First-principles data

CuPt-ordered Ga₂PAs in R3m, #160, +2% uniaxial strain along [11-20], other dimensions held
functional: GFN1-xTB (tight binding)
energy difference ΔE with respect to the unstrained lattice: 3.170 meV per atom
uniaxial stress (tension positive): 2.142 GPa

hexagonal close-packed Li, +3.6% biaxial strain in the (11-20) plane
functional: SevenNet-l3i5 (machine-learned potential)
energy difference ΔE with respect to the unstrained lattice: 2.399 meV per atom
mean in-plane stress σ_∥ (positive = tensile): 0.718 GPa

TaRhCo₂ in P4/mmm, #123, -0.75% biaxial strain in the (100) plane
functional: PBEsol
electronic DOS in a window of about ±0.2 eV centered on the Fermi energy: 0.851 states/eV per atom
avg. Fermi velocity v_F: 3.061 10⁵ m/s
energy difference ΔE with respect to the unstrained lattice: 1.987 meV per atom
mean in-plane stress σ_∥ (positive = tensile): -3.251 GPa

Hf2SnSiO8 in I-4m2, +1% biaxial strain in the (001) plane
functional: MACE-MPA-0 (machine-learned potential)
energy difference ΔE with respect to the unstrained lattice: 2.446 meV per atom
mean in-plane stress σ_∥ (positive = tensile): 3.132 GPa

W3MoSe8 in P-6m2, +1% biaxial strain in the (0001) plane
functional: GFN1-xTB (tight binding)
electron band mass: 1.01 m₀

Hf5N5O2 in C2/m, +0.8% biaxial strain in the (001) plane
functional: PBE
maximum first-shell Hf–neighbour separation r_max: 2.374 Å
lattice strain perpendicular to the (001) planes: -0.554 %

SrV₄O₁₀ in P1̄, #2
functional: PBE+U
net magnetization: 0.13 μ_B/atom

CsLiSO in P3m1, #156, on the lattice of RbLiSO
functional: AM05
calculated energy band gap: 1.14 eV

AuCu3-type YSn₃ in Pm3̄m, #221
functional: PBEsol+SOC
remark: doubtful
avg. Fermi velocity v_F: 6.653 10⁵ m/s

MgH₄ZnO₄ in P2/m, #10, +2.4% biaxial strain in the (100) plane, other dimensions held
functional: PBE+D3(BJ)
calculated min. direct gap: 3.036 eV

FePtPdNi in Pmmm, #47, -2% uniaxial strain along [001]
functional: EAM (force field)
energy difference ΔE with respect to the unstrained lattice: 1.428 meV per atom
uniaxial stress (tension positive): -1.710 GPa

cubic antiperovskite Ca₃SnO
functional: r²SCAN
calculated energy band gap: 0.15 eV

SnO in Cmc21, at 1 GPa
functional: PBE+D3(BJ)
volume per atom: 16.9 Å3/atom
measured: SnO (Cmc21) at ambient pressure: volume = 19.88 Å³/atom (diffraction)

AlB2-type WB₂ in P6/mmm, #191
functional: r²SCAN
bulk modulus B: 336 GPa
measured: WB2 (P63/mmc): bulk modulus = 349 GPa (powder, ultrasonic)

NaMnZr2F11 in C2/m
functional: PBE+U
volume per atom: 15.3 Å3/atom
measured: volume = 14.37 Å³/atom (293 K, diffraction)

HfWO5 in Pmn21
functional: PBE
maximum first-shell W–neighbour separation r_max: 2.168 Å

ZrSiC2 in P63mc, -0.75% uniaxial strain along [0001]
functional: r²SCAN
calculated min. direct gap: 1.190 eV

TiNbMo₂ in Imm2, #44
functional: PET-OMat-S (machine-learned potential)
bulk modulus B: 187 GPa

BiVC₂ in P6₃mc, #186, +1.2% biaxial strain in the (0001) plane
functional: PBE+D3(BJ)
volume per atom: 16.7 Å3/atom

Mg₂ZrGeO₆ in R3, #146
functional: SevenNet-0 (machine-learned potential)
elastic modulus C44: 63.22 GPa
polycrystalline Poisson's ratio ν (Hill average): 0.284
aggregate compressional wave velocity V_P: 7.058 km s⁻¹
S-wave velocity of the polycrystalline material: 3.876 km s⁻¹
θ_D from elastic constants: 578.2 K

HfGeTiO₆ in Imm2, #44
functional: PBEsol
calculated min. direct gap: 0.724 eV

wurtzite GaN in P6₃mc, #186, -1.5% biaxial strain in the (11-20) plane
functional: HSE06@PBE
calculated energy band gap: 3.08 eV
measured: unstrained GaN (P63mc): band gap = 3.39 eV (300 K)

Nb₂Cd₃P₄ in P4̄3m, #215
functional: LDA
electronic DOS in a window of about ±0.2 eV centered on the Fermi energy: 0.670 states/eV per atom

cubic ScN, +2% biaxial strain in the (001) plane, other dimensions held
functional: SevenNet-l3i5 (machine-learned potential)
lowest optical-branch frequency at the BZ center (negative for an imaginary mode): 273.3 cm-1